DFT results

PET-MAD-S 1.6 (machine-learned potential) run on Cs6SSeTe2 (#143) finished: bulk modulus = 13 GPa
MACE-MPA-0 (machine-learned potential) run on CuNiTe (#129) finished: bulk modulus = 68 GPa
DFT (PBEsol) run on Mo2BSn (P63/mmc) finished: bulk modulus = 187 GPa
DFT (r2SCAN) run on Ag3Al2Cu (#156) finished: bulk modulus = 106 GPa
DFT (r2SCAN) run on Pd3Pt (#65) finished: bulk modulus = 209 GPa
DFT (PBEsol) run on Ag2Te (#63) finished: bulk modulus = 31 GPa [measured: Ag2Te (monoclinic beta-Ag2Te, P21/c): bulk modulus = 66.48 GPa (powder, 300 K, high-pressure XRD)]
PET-OMat-S (machine-learned potential) run on CuNi2Zn (#12) finished: bulk modulus = 163 GPa
DFT (PBEsol) run on Al2Ru3Ti (#164) finished: bulk modulus = 227 GPa
DFT (PBEsol) run on CoMo4Nb (#65) finished: bulk modulus = 240 GPa
MACE-MPA-0 (machine-learned potential) run on Ag4PdPt4 (#139) finished: bulk modulus = 144 GPa
PET-OMAD-S (machine-learned potential) run on Al2BaCaZn2 (#164) finished: bulk modulus = 42 GPa
DFT (PBEsol) run on ScSiZr2 (#119) finished: bulk modulus = 102 GPa
DFT (PBEsol) run on WTa5C6 (C222) finished: bulk modulus = 244 GPa
DFT (r2SCAN) run on BiLaNi (#194) finished: bulk modulus = 78 GPa
SevenNet-l3i5 (machine-learned potential) run on K2AuI (Fm-3m) finished: bulk modulus = 16 GPa
DFT (PBEsol) run on La2NO3Pd2 (#69) finished: bulk modulus = 158 GPa
MACE-MPA-0 (machine-learned potential) run on HfPtZn2 (#216) finished: bulk modulus = 146 GPa
BEEF-vdW run on AlInSc4 (#187) finished: bulk modulus = 68 GPa
DFT (r2SCAN) run on Cu3InMg2 (#65) finished: bulk modulus = 86 GPa
DFT (PBEsol) run on MnNb2Rh3 (P4/mmm) (remark: not the ground state) finished: bulk modulus = 220 GPa
DFT (PBEsol) run on Mg2O7V2 (#12) finished: bulk modulus = 112 GPa
EAM (force field) run on AlCu4Ta (#216) finished: bulk modulus = 112 GPa
DFT (PBEsol) run on Ag2ScGaSe4 (I-4) finished: bulk modulus = 58 GPa
PBEsol0 run on Ba4FIN2 (#166) finished: bulk modulus = 48 GPa
rVV10 run on Pd2PtTeS5 (Cm) finished: bulk modulus = 45 GPa
PET-OMat-S (machine-learned potential) run on AgCaGaLa (#216) finished: bulk modulus = 46 GPa
hybrid DFT (HSE06) run on CoSbZn (#216) finished: bulk modulus = 120 GPa
DFT (PBEsol) run on Cu6TaTe8V (#115) finished: bulk modulus = 36 GPa
SOGGA run on Br4ORbV (#5) finished: bulk modulus = 8 GPa
DFT (PBEsol) run on Ca2Ir3As (R-3m) finished: bulk modulus = 158 GPa
DFT (PBEsol) run on Nb11Ru (#71) finished: bulk modulus = 195 GPa
HSEsol run on SrMgCu2Si2 (P-3m1) finished: bulk modulus = 76 GPa